Simulation summary

[MACE-MPA-0 (machine-learned potential)] Hf2Nb2N3 in Imm2: lowest Γ-point phonon frequency excluding acoustic modes (imaginary reported as negative) = 109.1 cm-1
[evGW0@PBEsol] trigonal Zn2CdBe3S6 in P3m1, #156: calculated E_gap = 3.18 eV
[PET-OMat-S (machine-learned potential)] trigonal Sc2C in P-3m1, #164, -0.5% (0001) biaxial strain: volume per atom = 17.9 Å^3/atom
[SevenNet-0 (machine-learned potential)] trigonal Mo2InKO8 in P-3m1, #164: volume per atom = 19.2 Å^3/atom; vs measured: Mo2InKO8 (Pnma): volume = 15.81 Å³/atom (diffraction)
[r2SCAN] trigonal AlBPSb in P3m1, #156, biaxially strained by +2% in the (0001) plane, cell otherwise fixed: average nearest-neighbor distance = 2.187 Å, shortest B nearest-neighbour distance = 2.008 Å, maximum first-shell B–neighbour separation r_max = 2.008 Å
[PBEsol] antiperovskite AlLa3C: volume per atom = 27.0 Å^3/atom
[LDA] triclinic GaAlAg2SSe3 in P1, #1: volume per atom = 22.6 Å^3/atom
[SevenNet-0 (machine-learned potential)] trigonal ZrHf2Ba3O9 in P-3m1, #164: elastic stiffness coefficient c44 = 99.36 GPa, polycrystalline Poisson's ratio ν (Hill average) = 0.252, polycrystalline longitudinal sound velocity = 6.202 km/s, polycrystalline transverse sound velocity = 3.570 km/s, elastic Debye temperature θD = 478.3 K
[PET-OMat-S (machine-learned potential)] orthorhombic CuAuSc in Cmcm, #63: volume per atom = 17.6 Å^3/atom
[PBEsol] rhombohedral ordered GaP0.25As0.75 in R3m, #160: ΔHf = -0.33 eV atom⁻¹
[HSE06] Mg3HgSe4 in P-43m, on the lattice of Mg3HgS4: calculated E_gap = 2.75 eV
[M06-2X] trigonal ordered Mg0.5Zn0.5O in P3m1, #156, uniaxial strain ∥ [0001]: +1.5%: calculated E_gap = 6.79 eV; vs measured: Mg0.5Zn0.5O (alloy): band gap = 4.5 eV (film)
[LDA] monoclinic MoTi2S5Se in Cm, #8 (remark: doubtful: it includes the strain energy of another functional's geometry): ΔHf = -1.30 eV atom⁻¹
[r2SCAN] rhombohedral Al2In3P4Sb in R3m, #160, +1.5% (0001) biaxial strain: E_strained − E_unstrained = 4.889 meV/atom, mean biaxial stress (tension positive) = 2.030 GPa
[r2SCAN] orthorhombic SnS2 in Pbcn, #60: volume per atom = 22.5 Å^3/atom
[SOGGA] Ca3HfZr2N6 in C2/m (remark: doubtful): electron band mass = 0.23 mₑ
[PBEsol] monoclinic Cd2SrRb2S4 in C2/m, #12, biaxially strained by +2% in the (001) plane, cell otherwise fixed: lowest Γ-point phonon frequency excluding acoustic modes (imaginary reported as negative) = 40.55 cm-1, relative permittivity εr (electronic contribution, averaged over directions) = 4.505, zero-frequency electronic refractive index (directional average) = 2.122
[r2SCAN] W, uniaxial strain ∥ [111]: -0.5%: phonon contribution to the basal-plane electrical resistivity at 300 K = 4.986 micro-ohm cm, 300 K lattice-scattering resistivity along c = 4.937 micro-ohm cm, electron-phonon interaction constant lambda = 0.254, mean free path of electrons at 300 K = 19.57 nm; vs measured: unstrained W (Im-3m): resistivity = 5.5 μΩ cm (bulk value), electron–phonon coupling constant = 0.26 (femtosecond pump-probe reflectivity); unstrained W (bcc, Im-3m): resistivity = 5.65 μΩ cm (300 K)
[rVV10] trigonal ReWS3Te in P3m1, #156, +3.38% shear, axes [0001] and [1-100] (remark: without LO-TO splitting): ω_max(Γ) = 405 cm-1
[r2SCAN] AlB2-type MnB2, +1.12% shear, axes [0001] and [11-20]: average nearest-neighbor distance = 1.920 Å, shortest Mn nearest-neighbour distance = 2.289 Å, maximum first-shell Mn–neighbour separation r_max = 2.311 Å
[PBEsol] orthorhombic Ba3SeTe2 in Immm, #71: lowest Γ-point phonon frequency excluding acoustic modes (imaginary reported as negative) = 55.35 cm-1, relative permittivity εr (electronic contribution, averaged over directions) = 6.043, zero-frequency electronic refractive index (directional average) = 2.458
[EAM (force field)] rhombohedral Mo2Ti3 in R-3m, #166, biaxially strained by +2% in the (0001) plane, cell otherwise fixed: E_strained − E_unstrained = 14.29 meV/atom, mean biaxial stress (tension positive) = 6.520 GPa
[HSE06] monoclinic AlGaIn3P5 in Cm, #8: ΔHf = -0.44 eV atom⁻¹
[HSE06] hexagonal InScO2 in P63/mmc, #194: ΔHf = -2.41 eV atom⁻¹
[optB86b-vdW] monoclinic FeV2NbTi2 in C2/m, #12, -1.5% (100) biaxial strain (remark: doubtful: the average over energy may be far from the value at the Fermi level itself, and can even change the other way): density of states within about 0.2 eV of the Fermi energy = 0.895 states/eV per atom
[PBEsol] tetragonal ZnSr4O5 in I4/mmm, #139: ΔHf = -2.42 eV atom⁻¹
[mBEEF] BeZnTe2 in R3m, +2.4% biaxial strain in the (0001) plane, other dimensions held: E_strained − E_unstrained = 13.47 meV/atom, mean biaxial stress (tension positive) = 2.485 GPa
[LDA] orthorhombic InScYN3 in Imm2, #44: electron band mass = 0.39 mₑ
[SevenNet-0 (machine-learned potential)] monoclinic Sr3Ba3O2S4 in Cm, #8: volume per atom = 27.0 Å^3/atom
[PBEsol] monoclinic RuPSe in P21/c, #14: polycrystalline shear modulus in the Voigt-Reuss-Hill approximation = 111.0 GPa, E_VRH = 274.1 GPa, polycrystalline Poisson's ratio ν (Hill average) = 0.235, polycrystalline longitudinal sound velocity = 6.634 km/s, polycrystalline transverse sound velocity = 3.906 km/s
[HSE06] L12 Ru3Nb, uniaxial strain ∥ [001]: -1%: lowest Γ-point phonon frequency excluding acoustic modes (imaginary reported as negative) = 132.1 cm-1
[RPA@r2SCAN] NaHSe in R3m (remark: doubtful: it includes the strain energy of another functional's geometry): ΔHf = -0.73 eV atom⁻¹; vs measured: NaHSe (II, R-3m): formation enthalpy = -27.8 kcal/mol